Calculated properties

Within GGA-PBEsol, tetragonal FePd4Ni4 [I4/mmm, #139] ((110) biaxial strain, ε = -3%) is found to have a total magnetic moment per atom of 0.77 μB/atom.
trigonal AlMoN2 [P-3m1, #164] was studied in PET-OMat-S (machine-learned potential), where its ΔE_f equals -0.76 eV per atom.
Within r2SCAN+rVV10, rhombohedral MnTe2 [R-3m, #166] (under biaxial strain of -2.4% in the (0001) plane, other dimensions fixed) is found to have a total magnetic moment per atom of 1.05 μB/atom.
rhombohedral In3GaTe2Se2 [R3m, #160] (under biaxial strain of +2.4% in the (0001) plane, other dimensions fixed) was studied in r2SCAN+D3(BJ), where its strain energy E_s equals 8.841 meV per atom and its average of the two in-plane principal stresses (tension taken as positive) equals 1.834 GPa.
trigonal HfZrS2Se2 [P3m1, #156] was studied in N12, where its computed energy gap equals 0.66 eV.
IrN2 [P21/c] (+1% uniaxial strain along [010]) was studied in HSE, where its cell parameter a equals 4.810 angstrom, its b equals 4.934 angstrom, its lattice parameter c equals 4.851 angstrom, its mass density equals 13.35 g/cm3, its mean distance to the closest neighbouring atom equals 1.623 angstrom and its smallest first-neighbour distance of iridium equals 2.040 angstrom.
cubic AgBC4N4 [P-43m, #215] (external pressure of 3 GPa) was studied in GLLB-SC (remark: doubtful: the differences between the cells may be largely numerical noise or rounding), where its conduction-band effective mass equals 3.15 mₑ.
Within PBEsol+U, MgCdZnSe3 [P63mc] is found to have a directionally averaged hole effective mass (harmonic mean) of 0.341 mₑ.
Within AM05, Ge2HgS2Te [P-3m1] is found to have a computed energy gap of 0.00 eV.
triclinic HfPtSe4 [P1, #1] (Cm atomic arrangement with 67% mixed pairs) was studied in r2SCAN+D3(BJ), where its E − E(C2/m ordering) equals 38.86 meV per atom.
NiGeS3 [P-31m] was studied in rev-vdW-DF2 (remark: doubtful), where its density of states within about 0.2 eV of the Fermi energy equals 0.670 states/eV per atom.
chalcopyrite ZnGeP2 [I-42d, #122] ((110) biaxial strain, ε = -1%) was studied in r²SCAN, where its conduction-band effective mass equals 0.36 mₑ.
Within GGA-PBEsol, orthorhombic Pb3O4 [Pbam, #55] (ε_[100] = +1%, uniaxial) is found to have a conduction-band effective mass of 0.55 mₑ.
triclinic MgHgZn2Te2Se2 [P1, #1] was studied in r²SCAN, where its directionally averaged hole effective mass (harmonic mean) equals 0.282 mₑ.
tetragonal Sr3RuFe2O9 [P4/mmm, #123] was studied in GGA-PBEsol, where its average volume per atom equals 11.3 Å³ per atom.
monoclinic C8H7NS2 [P21, #4] was studied in HSE06+D3, where its computed lowest direct bandgap equals 2.413 eV.
Within MACE-MPA-0 (machine-learned potential), orthorhombic YPtSiGe [Amm2, #38] is found to have a ΔE_f of -0.86 eV per atom.
Within r²SCAN, trigonal NiAgPd2In2 [P3m1, #156] is found to have a mass density of 10.40 g/cm3, a mean distance to the closest neighbouring atom of 2.691 angstrom, a cell parameter a of 4.492 angstrom, a lattice parameter c of 5.567 angstrom and an avg. NN distance at the Pd site (14 neighbors) of 2.949 angstrom.
orthorhombic CaSn2Se3 [Immm, #71] was studied in r²SCAN, where its cell parameter a equals 4.251 angstrom, its b equals 6.001 angstrom, its lattice parameter c equals 12.81 angstrom, its mass density equals 5.227 g/cm3 and its mean distance to the closest neighbouring atom equals 2.990 angstrom.
Within rVV10, C6H12N3OP [R3m] (at 2 GPa) is found to have an average volume per atom of 7.2 Å³ per atom. As measured, C6H12N3OP (R3m) at ambient pressure has a volume of 7.89 Å³/atom (diffraction).
orthorhombic Pt5Cu [Cmmm, #65] was studied in SevenNet-l3i5 (machine-learned potential) (remark: without LO-TO splitting), where its maximum zone-center phonon frequency (no LO-TO splitting) equals 160 cm⁻¹.
Within rVV10, monoclinic FeNb2TeS5 [Cm, #8] is found to have an average volume per atom of 21.0 Å³ per atom.
Within SevenNet-l3i5 (machine-learned potential), rhombohedral ordered Zr0.25Ti0.75Se2 [R-3m, #166] (remark: doubtful: it includes the strain energy of another functional's geometry) is found to have a ΔE_f of -1.16 eV per atom.
trigonal Hf4TiSe8Te2 [P3m1, #156] was studied in r2SCAN+rVV10, where its ΔE_f equals -1.37 eV per atom.